Calculated properties

According to r²SCAN, hexagonal ZrN (zirconium mononitride) (space group No. 194) has a ρ_calc of 6.957 g/cm³, an average nearest-neighbor distance ⟨d_NN⟩ of 2.327 Å, a cell parameter a of 3.206 Å, a unit cell dimension c of 5.642 Å and a ⟨d⟩ from the Zr site to its 6 NNs of 2.327 Å. Experimentally, ZrN (rocksalt, Fm-3m) has a density of 7.3 g/cm³ (X-ray density).
At the LDA level, cubic Ba2TiNbO6 (space group No. 225) shows an electronic density of states near the Fermi level (within about 0.2 eV) of 0.215 states/eV per atom.
According to PBE, orthorhombic CrNbO4 (chromium niobate) (space group No. 65) (spins ferromagnetic) has a V/N of 11 Å3/atom.
According to PBE, TiTaN2 (space group I41/amd) has a V/N of 10 Å3/atom.
According to HSE06@PBE, rhombohedral La2TeO6 (lanthanum orthotellurate) (space group No. 148) has a calculated min. direct gap of 5.997 eV. In experiments on La2TeO6 (P212121), the optical gap is 4.3 eV (roughly, at an unstated temperature, from a diffuse-reflectance Tauc plot, on a powder).
According to PBE, Ti2Co2GeSi (space group Pmn21) has a ρ_calc of 6.466 g/cm³, an average nearest-neighbor distance ⟨d_NN⟩ of 2.409 Å, a cell parameter a of 3.752 Å, a b lattice parameter of 6.182 Å, a unit cell dimension c of 6.959 Å and a ⟨d⟩ from the Co site to its 12 NNs of 2.646 Å.
According to r²SCAN, monoclinic Pb2ZrSnO6 (space group No. 8) has a ρ_calc of 8.398 g/cm³, an average nearest-neighbor distance ⟨d_NN⟩ of 2.108 Å, a cell parameter a of 8.300 Å, a b lattice parameter of 8.228 Å, a unit cell dimension c of 4.172 Å and a ∠(a, c) of the conventional cell of 90.84 degrees.
According to PBE+D3(BJ), trigonal HfCl3 (hafnium trichloride) (space group No. 162) has a V/N of 23 Å3/atom.
At the r2SCAN+D3(BJ) level, YSc2AlN4 (space group I4/mmm) shows a single-crystal elastic constant C13 of 128.0 GPa, a single-crystal elastic constant C33 of 457.2 GPa, a single-crystal elastic constant C44 of 157.2 GPa, an isotropic Poisson ratio (VRH) of 0.212, a polycrystalline longitudinal sound velocity of 9.251 km/s and a polycrystalline transverse sound velocity of 5.595 km/s.
According to r²SCAN, cubic FeO2 (iron dioxide) (space group No. 227) has an electronic density of states near the Fermi level (within about 0.4 eV) of 0.484 states/eV per atom, a spin polarization around the Fermi energy of -99.87 % and a largest on-site spin moment of 1.874 Bohr magnetons.
According to PBE, trigonal GaAl2 (space group No. 164) (+3% uniaxial strain along [0001], other dimensions held) has an electronic density of states near the Fermi level (within about 0.2 eV) of 0.387 states/eV per atom, a mean carrier speed at the Fermi energy of 14.34 10⁵ m/s, an E_strained − E_unstrained of 6.028 meV/atom and an axial stress under uniaxial loading (tensile positive) of 3.614 GPa.
According to PBE0, wurtzite gallium antimonide (space group No. 186) (-0.5% biaxial strain in the (0001) plane) has a calculated min. direct gap of 1.503 eV. In experiments on GaSb (P63mc), the band gap is 0.84 eV (nanostructure, monochromated valence EELS onset).
According to PBEsol, KInH2Se2 (space group Pm) has a calculated band gap of 0.0 eV.
At the LDA level, monoclinic Cu6SbAsS8 (space group No. 6) (-2.4% biaxial strain in the (100) plane) shows an electronic density of states near the Fermi level (within about 0.4 eV) of 0.311 states/eV per atom.
According to PET-OMAD-S (machine-learned potential), rhombohedral ScCdInO4 (space group No. 160) (-2% biaxial strain in the (11-20) plane) has an E_strained − E_unstrained of 5.481 meV/atom and a half-trace of the in-plane stress tensor (compression negative) of -3.150 GPa.
At the r²SCAN level, a free-standing 2D crystal of ordered MoS1.5Se0.5 (remark: doubtful) shows an IP of 5.7 eV.